With HISS+SOC, we obtain for Zr3TiC2Sn2 (P3m1) a volume of 16.9 Å³ per atom.
With PBEsol, we obtain for CaSnZn2O4 (Pmm2) a volume of 15.9 Å³ per atom.
Calculations on CrNiGe (P63/mmc) with PBEsol (remark: not the ground state) yield a volume of 12.0 Å³ per atom.
With PBEsol, we obtain for the indium zinc nitride In<sub>2</sub>ZnN (Cmcm) (-3% uniaxial strain along [100]) a volume of 16.4 Å³ per atom.
Calculations on cubic calcium metasilicate perovskite (-2.25% biaxial strain in the (001) plane) with rigid-ion Morse (force field) yield a volume of 9.5 Å³ per atom. Experiment gives unstrained CaSiO3 (P-1) a volume of 13.23 Å³/atom (diffraction).
With PBEsol, we obtain for RuFeHfSr<sub>3</sub>O<sub>9</sub> (P3m1) a volume of 11.9 Å³ per atom.
Calculations on Y2W (I4/mmm) with HSE06 yield a volume of 26.6 Å³ per atom.
With r2SCAN, we obtain for Ca2Ag (I4/mmm) a volume of 30.9 Å³ per atom.
With SOGGA11, we obtain for the Co-Pt compound Co<sub>3</sub>Pt<sub>2</sub> (P-3m1) (+0.75% biaxial strain in the (0001) plane) a volume of 13.4 Å³ per atom.
Calculations on the Ni-In-Sn compound Ni<sub>2</sub>InSn (Ama2) (at 4 GPa) with HSE06 yield a volume of 15.6 Å³ per atom.
With SevenNet-l3i5 (machine-learned potential), we obtain for Mg<sub>6</sub>Ba<sub>2</sub>Si<sub>2</sub>Ge (Cm) a volume of 26.6 Å³ per atom.
With rigid-ion Morse (force field), we obtain for the magnesium manganese oxide Mg<sub>7</sub>MnO<sub>8</sub> (P4/mmm) (+1% uniaxial strain along [110]) a volume of 9.8 Å³ per atom.